Simulation summary

Within DFT-LDA, Pb2MgMoO6 (space group I4/m, #87) (-2% equibiaxial strain in (001)) is found to have a volume per atom of 12.0 A^3/atom.
Ga2TeSe (space group P-6m2, #187) was studied in PBE+D3(BJ), where its cell parameter a equals 3.935 Å, its cell parameter along the c axis equals 16.28 Å, its crystal density equals 5.264 g/cm^3, its average nearest-neighbor distance equals 2.517 Å, its shortest Se–X distance (X in the first shell) equals 2.528 Å and its longest Se bond length in the first coordination shell equals 2.528 Å.
Measurements on unstrained Ge2Sb2Te5 (alloy, P-3m1) find a highest zone-centre phonon of 173.4 cm⁻¹ (Raman scattering at 633 nm). Within rVV10, hexagonal GST-225 (space group P-3m1, #164) (-2.4% equibiaxial strain in (0001)) (remark: without LO-TO splitting) is found to have a highest Γ-point phonon frequency of 166 cm-1.
GaSbSTe2 (space group R3m, #160) was studied in PBE+D3(BJ), where its ΔHf equals -0.20 eV atom⁻¹.
ReNi2Si (space group Fm-3m, #225) (at the lattice parameters of MnNi2Si) was studied in rSCAN (remark: doubtful), where its largest local magnetic moment (spin contribution) equals 0.710 μ_B.
Experiment gives unstrained La2O3 (P-3m1) a highest zone-centre phonon of 408 cm⁻¹ (single crystal, Raman spectroscopy). hexagonal lanthana (ε_[0001] = +2%, uniaxial) was studied in DFT (PBE) (remark: without LO-TO splitting), where its highest Γ-point phonon frequency equals 421 cm-1.
Within DFT (PBEsol), TaSi5C6 (space group P3m1) (-1.6% biaxial strain in the (11-20) plane) is found to have a volume per atom of 10.7 A^3/atom.
Mo2TiN3 (space group P2/m, #10) was studied in rSCAN, where its density of states N(E) averaged over approximately EF ± 0.4 eV equals 0.629 states/eV per atom.